Calculated properties

With GGA-PBEsol, we obtain for trigonal ordered Fr₂KI₀.₅Cl₂.₅ (P3̄m1) an atomic volume of 41.1 Å3/atom.
With HISS, we obtain for Ir3Zn4 (R-3m) an atomic volume of 14.8 Å3/atom.
Calculations on monoclinic ordered HfSe₂.₅S₀.₅ (Pm) with r²SCAN+D3(BJ) yield an atomic volume of 22.9 Å3/atom.
With rVV10, we obtain for C6H10INO2 (P-1) (at 2 GPa) an atomic volume of 8.9 Å3/atom. In the lab, C6H10INO2 (P-1) at ambient pressure shows a volume of 10.57 Å³/atom (293 K, diffraction).
With SevenNet-l3i5 (machine-learned potential), we obtain for monoclinic CoRh₂Se₄ (cobalt rhodium selenide) (C2/m) an atomic volume of 17.9 Å3/atom.
Calculations on trigonal BaPb₂Te₃ (barium lead telluride) (P3̄m1) (-1% biaxial strain in the (0001) plane) with rMS-RPBEl yield an atomic volume of 37.8 Å3/atom.
With BEEF-vdW, we obtain for Au9In4 (P-43m) an atomic volume of 20.2 Å3/atom. When it is measured, the volume is 18.34 Å³/atom (diffraction).
Calculations on tetragonal intermetallic Os₄FeGa₅ (P4/mmm) with r2SCAN meta-GGA yield an atomic volume of 13.6 Å3/atom.
Calculations on monoclinic ordered Y₂Co₂In₀.₅Ga₀.₅ (C2) (no spin) with HISS yield an atomic volume of 18.9 Å3/atom.
Calculations on Sc2Mo2BC2 (P1) with HSE06 hybrid DFT yield an atomic volume of 13.3 Å3/atom.
Calculations on monoclinic AsNS₂F₆ (C2/m) (at 4 GPa) with r²SCAN+D3(BJ) yield an atomic volume of 13.2 Å3/atom.
Calculations on Rh4CuAl5 (P4/mmm) with r2SCAN meta-GGA yield an atomic volume of 13.2 Å3/atom.
Calculations on tetragonal intermetallic Hf₅Au₃ (P4/mmm) with GGA-PBEsol yield an atomic volume of 19.5 Å3/atom.
With SevenNet-l3i5 (machine-learned potential), we obtain for CeTeF (P4/nmm) an atomic volume of 22.8 Å3/atom.
Calculations on orthorhombic intermetallic Zr₂TiV₆Mn₃ (Immm) with GGA-PBEsol yield an atomic volume of 13.8 Å3/atom.
Calculations on tetragonal MgTlAlTe₄ (magnesium thallium aluminum telluride) (I4̄) with HSE06 hybrid DFT yield an atomic volume of 34.5 Å3/atom.
With MACE-MPA-0 (machine-learned potential), we obtain for trigonal VTi₂Si₃C₆ (P3m1) (+1% uniaxial strain along [11-20]) an atomic volume of 11.6 Å3/atom.
Calculations on 10H-zinc sulphide with GGA-PBEsol yield an atomic volume of 19.2 Å3/atom. Measurements on it find a volume of 19.76 Å³/atom (10-layer polytype, diffraction).
Calculations on monoclinic SrPbZr₃O₈ (strontium lead zirconium oxide) (Cm) with r2SCAN meta-GGA yield an atomic volume of 15.6 Å3/atom.
Calculations on trigonal Ga₅AlP₄Sb₂ (P3m1) with r2SCAN meta-GGA yield an atomic volume of 23.0 Å3/atom.
Calculations on Ba2SrCdTe4 (P2/m) with PET-OMat-S (machine-learned potential) yield an atomic volume of 39.0 Å3/atom.
With PET-OMat-S (machine-learned potential), we obtain for monoclinic W₅Te₈ (tungsten telluride) (C2/m) (+0.75% uniaxial strain along [001]) an atomic volume of 24.4 Å3/atom.
With CHGNet 0.3.0 (machine-learned potential), we obtain for cubic manganese aluminum (Pm3̄m) (+1.5% uniaxial strain along [111]) an atomic volume of 13.0 Å3/atom.
With r²SCAN+rVV10, we obtain for trigonal SnSc₄Te₇ (tin scandium telluride) (P3̄m1) an atomic volume of 30.6 Å3/atom.
Calculations on tetragonal intermetallic TaRu (P4/mmm) (at 12 GPa) with BLYP yield an atomic volume of 15.9 Å3/atom. In the lab, TaRu (P4/mmm) at ambient pressure shows a volume of 15.79 Å³/atom (diffraction).
Calculations on monoclinic ordered CsCuCdSe₁.₅S₀.₅ (Cm) (+1.5% uniaxial strain along [100]) with r2SCAN meta-GGA yield an atomic volume of 29.6 Å3/atom.
With rev-vdW-DF2, we obtain for MoReS4 (P-3m1) (at 0.5 GPa) an atomic volume of 17.5 Å3/atom.
With GGA-PBEsol, we obtain for AuPbBi (P3m1) an atomic volume of 28.1 Å3/atom.
Calculations on cubic intermetallic TmMg₃ (Pm3̄m) with rMS-RPBEl (remark: doubtful: the run may have ended in a false, metastable or unconverged electronic or spin state) yield an atomic volume of 26.8 Å3/atom.
Calculations on tetragonal intermetallic TaCo₆Cu (P4/mmm) (+2% uniaxial strain along [001]) with EAM (force field) yield an atomic volume of 11.9 Å3/atom.
With SevenNet-0 (machine-learned potential), we obtain for tetragonal Co₂Si₃ (cobalt silicide) (P4̄c2) an atomic volume of 12.3 Å3/atom.
Calculations on trigonal CrMoP₂ (chromium molybdenum phosphide) (P3̄m1) with GGA-PBEsol yield an atomic volume of 13.0 Å3/atom.